Simulation summary

ordered Zr₀.₅Ti₀.₅O₂ (space group Pmmm) by r²SCAN → theoretical band gap 2.3 eV [measured: Zr0.5Ti0.5O2 (alloy, Pbcn): band gap = 3.65 eV (diffuse reflectance at room temperature)]
brucite-type H₂FeO₂ by HSE → theoretical band gap 2.5 eV
GeSSe (space group P3m1), sheet, 1 layer by HSE → theoretical band gap 0.8 eV
Sn2PbSi (space group P21/m), (010) surface, 6.7 Å film by GGA-PBEsol → theoretical band gap 0.0 eV